Calculated properties

DFT-PBEsol predicts that greenockite (CdS) (at 4 GPa) has a harmonic mean of the directional hole effective masses of 0.329 m₀. As measured, CdS (P63mc) at ambient pressure has a hole mass of 0.8 m_e (density-of-states). PET-OMAD-S (machine-learned potential) predicts that tetragonal CsRbCl2 [P4/mmm, No. 123] has a bulk modulus K of 14 GPa. DFT-PBEsol gives trigonal Hf2ZrC2N [P-3m1, No. 164] a volume per atom of 12 Å^3/atom. DFT (LDA) gives rock-salt SrS [Fm-3m, No. 225] (+4.5% biaxial strain in the (111) plane) a volume per atom of 27 Å^3/atom. As measured, unstrained SrS (Fm-3m) has a volume of 27.14 Å³/atom (diffraction). WC gives bcc Li (-1.6% biaxial strain in the (001) plane) a calculated energy gap of 0.0 eV. In experiments on unstrained Li (bcc, Im-3m), the band gap is 0 eV (a metal, no gap). PET-OMAD-S (machine-learned potential) gives trigonal CaCd2As2 [P-3m1, No. 164] a c44 of 26.54 GPa, a ν (Hill average) of 0.267, a polycrystalline longitudinal elastic wave velocity vl of 3.986 km s⁻¹, a polycrystalline transverse sound velocity of 2.246 km s⁻¹ and an elastic Debye temperature θD of 259.8 K. TASK gives antifluorite Na2Se a me* of 0.33 m₀. DFT-PBEsol gives vacancy-ordered double perovskite Cs2SnCl6 (-0.5% biaxial strain in the (001) plane) a volume per atom of 31 Å^3/atom. Experiment gives unstrained Cs2SnCl6 (Fm-3m) a volume of 30.78 Å³/atom (diffraction). DFT-PBEsol gives CaF2-type CoSi2 (at 2 GPa) a volume per atom of 12 Å^3/atom. Measurements on CoSi2 (Fm-3m) at ambient pressure find a volume of 12.87 Å³/atom (diffraction). DFT-PBEsol gives orthorhombic TaWMo2 [Cmm2, No. 35] an E_f of -0.1 eV/atom. DFT (r2SCAN) gives B2 RhAl [Pm-3m, No. 221] (at 1.5 GPa) an intrinsic resistivity at 300 K of 4 μΩ-cm. MACE-MPA-0 (machine-learned potential) gives zinc-blende ZnSe [F-43m] (+1% uniaxial strain along [111]) an E(ε) − E(0) of 0.682 meV/atom and a σ (uniaxial, tension positive) of 0.921 GPa. DFT-PBEsol predicts that tetragonal LiAlO2 [I41/amd, No. 141] has a bulk modulus K of 161 GPa. DFT-PBEsol gives trigonal Al2PSb [P3m1, No. 156] a unit cell dimension a of 4.095 Å, a c of 6.773 Å, a D_calc of 3.490 g/cc, a mean nearest-neighbour distance of 2.452 Å, a shortest Al nearest-neighbour distance of 2.379 Å and a longest Al bond length in the first coordination shell of 2.664 Å. non-SCC DFTB+LJ (tight binding) predicts that hexagonal BN [P-6m2, No. 187] (-4.5% biaxial strain in the (0001) plane, other dimensions held) (remark: doubtful) has a harmonic mean of the directional hole effective masses of 0.807 m₀. HSE06@PBE predicts that trigonal Zn2SSe [P3m1, No. 156] (+1.6% biaxial strain in the (0001) plane) has a calculated minimum direct band gap of 2.613 eV. DFT-PBE gives tetragonal ZrScN2 [P4/mmm, No. 123] (1 + 1 superlattice) a N(E) within ~0.4 eV of EF of 0.217 states/eV per atom. DFT-PBEsol gives B2 IrAl [Pm-3m, No. 221] an average Fermi velocity of 4.601 10⁵ m/s, a direction-averaged ωp of 4.367 eV and a (ρλ)_avg over directions of 23.18 10⁻¹⁶ Ω m². DFT (r2SCAN) gives TaMo [P4/nmm] (2 + 2 superlattice) a calculated energy gap of 0.0 eV. GFN1-xTB (tight binding) predicts that alpha-Ti (at 3 GPa) (remark: without LO-TO splitting) has a highest-frequency Γ mode without LO–TO splitting of 312 1/cm. DFT-PBEsol gives cubic CsAu [Pm-3m, No. 221] (+1% biaxial strain in the (001) plane) an isotropic shear modulus μ (Hill approximation) of 8.10 GPa, an isotropic Young's modulus in the Voigt–Reuss–Hill (VRH) scheme of 20.54 GPa, an E(ε) − E(0) of 0.311 meV/atom, an average in-plane stress (tensile positive) of 0.216 GPa and a ν (Hill average) of 0.267. PET-OMAD-S (machine-learned potential) predicts that tetragonal HfNbC2 [P4/mmm, No. 123] has a bulk modulus K of 254 GPa. PBEsol+D3(BJ) predicts that frankdicksonite (BaF2) has a volume per atom of 19 Å^3/atom. Experimentally, it has a volume of 19.86 Å³/atom (diffraction). PET-OMat-S (machine-learned potential) predicts that fcc Ir [Fm-3m] (+3% biaxial strain in the (001) plane) has an E(ε) − E(0) of 45.46 meV/atom and an average in-plane stress (tensile positive) of 15.89 GPa.